{"formula": "ordered BaZr0.5Ti0.5O3", "sg": "#38", "case": "ε_biax = +2% in the (100) plane", "xc": "PET-MAD-S 1.6+D3(BJ) (machine-learned potential)", "remark": "without LO-TO splitting", "maximum zone-center phonon frequency (no LO-TO splitting) [cm-1]": 727}
{"formula": "K2PbCuCl6", "sg": "#225", "xc": "SevenNet-0 (machine-learned potential)", "remark": "without LO-TO splitting", "maximum zone-center phonon frequency (no LO-TO splitting) [cm-1]": 242}
{"formula": "GaInAsBi", "sg": "#25", "xc": "PBEsol", "remark": "without LO-TO splitting", "maximum zone-center phonon frequency (no LO-TO splitting) [cm-1]": 212}
{"formula": "NaInO2", "sg": "#166", "case": "at the lattice parameters of AgInO2", "xc": "SevenNet-0 (machine-learned potential)", "remark": "without LO-TO splitting", "maximum zone-center phonon frequency (no LO-TO splitting) [cm-1]": 520}
{"formula": "InSbSe3", "case": "nanosheet, at the lattice parameters of BiSbSe3", "xc": "SevenNet-l3i5 (machine-learned potential)", "remark": "without LO-TO splitting", "maximum zone-center phonon frequency (no LO-TO splitting) [cm-1]": 197}
{"formula": "PtNi2GeSi2", "sg": "#25", "xc": "PBEsol", "remark": "without LO-TO splitting", "maximum zone-center phonon frequency (no LO-TO splitting) [cm-1]": 434}
{"formula": "Ge6SSe3Te2", "sg": "#8", "xc": "r2SCAN", "remark": "without LO-TO splitting", "maximum zone-center phonon frequency (no LO-TO splitting) [cm-1]": 257}
{"formula": "2H-Ag", "xc": "PBEsol", "remark": "without LO-TO splitting", "maximum zone-center phonon frequency (no LO-TO splitting) [cm-1]": 174}
{"formula": "2H-SiC", "sg": "#186", "xc": "GFN1-xTB (tight binding)", "remark": "without LO-TO splitting", "maximum zone-center phonon frequency (no LO-TO splitting) [cm-1]": 712, "experimental value": "SiC (3C (zinc blende), F-43m): highest zone-centre phonon 797.5 cm⁻¹ (292 K, FTIR reflectance)"}
{"formula": "Sr3SSe2", "sg": "#187", "xc": "PBE", "remark": "without LO-TO splitting", "maximum zone-center phonon frequency (no LO-TO splitting) [cm-1]": 256}
{"formula": "orthorhombic BaTiO3", "xc": "PBEsol", "remark": "without LO-TO splitting", "maximum zone-center phonon frequency (no LO-TO splitting) [cm-1]": 520, "experimental value": "highest zone-centre phonon 532 cm⁻¹ (Raman scattering)"}
{"formula": "hexagonal La2O3", "sg": "P-3m1", "case": "+1.5% uniaxial strain along [1-100], other dimensions held", "xc": "MACE-MPA-0 (machine-learned potential)", "remark": "without LO-TO splitting", "maximum zone-center phonon frequency (no LO-TO splitting) [cm-1]": 403, "experimental value": "unstrained La2O3 (P-3m1): highest zone-centre phonon 408 cm⁻¹ (single crystal, Raman spectroscopy)"}
{"formula": "L12 Fe3Pt", "sg": "Pm-3m", "case": "+2% biaxial strain in the (001) plane, other dimensions held", "xc": "PBE", "remark": "without LO-TO splitting", "maximum zone-center phonon frequency (no LO-TO splitting) [cm-1]": 250}
{"formula": "Hf2InS3", "sg": "#164", "xc": "PET-OMat-S (machine-learned potential)", "remark": "without LO-TO splitting", "maximum zone-center phonon frequency (no LO-TO splitting) [cm-1]": 370}
{"formula": "WSeTe", "case": "nanosheet, uniaxial strain of +2.25% parallel to the shortest primitive vector", "xc": "CHGNet 0.3.0 (machine-learned potential)", "remark": "without LO-TO splitting", "maximum zone-center phonon frequency (no LO-TO splitting) [cm-1]": 228}
{"formula": "full-Heusler NbFe2Al", "sg": "#225", "case": "(001) plane strained biaxially by +1.5%, remaining dimensions unchanged", "xc": "PET-OMat-S (machine-learned potential)", "remark": "without LO-TO splitting", "maximum zone-center phonon frequency (no LO-TO splitting) [cm-1]": 324}